DFT results

| formula | space group | case | observed | functional | calculated smallest direct gap [eV] |
|---|---|---|---|---|---|
| orthorhombic Sn4S3Se | Amm2, No. 38 | under 3 GPa | SnS0.75Se0.25 (alloy, orthorhombic, Pnma): smallest direct gap 1.2 eV (film, UV-Vis transmission) | PBE0 | 1.468 |